DFT results

In the lab, KN3 (I4/mcm) shows a volume of 16.62 Å³/atom (diffraction). Within SevenNet-l3i5+D3(BJ) (machine-learned potential), KN3 [R-3m, #166] is found to have a mean atomic volume of 20.7 Å3/atom. Al4As3P [P-43m] was studied in GFN1-xTB (tight binding), where its mean atomic volume equals 21.5 Å3/atom. TiRuCN [P3m1] was studied in DFT-r2SCAN, where its mean atomic volume equals 12.1 Å3/atom. antiperovskite NSbSr3 was studied in PET-OMat-S (machine-learned potential), where its mean atomic volume equals 28.4 Å3/atom. As measured, Ag (P63/mmc) has a volume of 18.04 Å³/atom (diffraction). Within EAM (force field), 4H-Ag [P6_3/mmc, #194] is found to have a mean atomic volume of 17.2 Å3/atom. Experiment gives unstrained In (I4/mmm) a volume of 26.14 Å³/atom (diffraction). body-centered tetragonal In ((110) plane strained biaxially by +0.5%) was studied in DFT-r2SCAN, where its mean atomic volume equals 26.3 Å3/atom. TiAgGa2 [P-6m2] was studied in PET-OMat-S (machine-learned potential), where its mean atomic volume equals 16.8 Å3/atom. Within DFT-r2SCAN, HgPb2Te3 [P-3m1, #164] is found to have a mean atomic volume of 32.7 Å3/atom. KO2Tl [R-3m, #166] was studied in DFT-PBEsol, where its mean atomic volume equals 15.6 Å3/atom. AlGaN2 [R-3m, #166] was studied in PET-OMAD-S (machine-learned potential), where its mean atomic volume equals 8.9 Å3/atom. SiTa2 [I4/mcm, #140] ((110) plane strained biaxially by +3%) was studied in PET-OMAD-S (machine-learned potential), where its mean atomic volume equals 16.4 Å3/atom. In the lab, AgInO2 (R-3m) shows a volume of 14.63 Å³/atom (diffraction). Within SCAN, delafossite AgInO2 [R-3m] is found to have a mean atomic volume of 14.7 Å3/atom.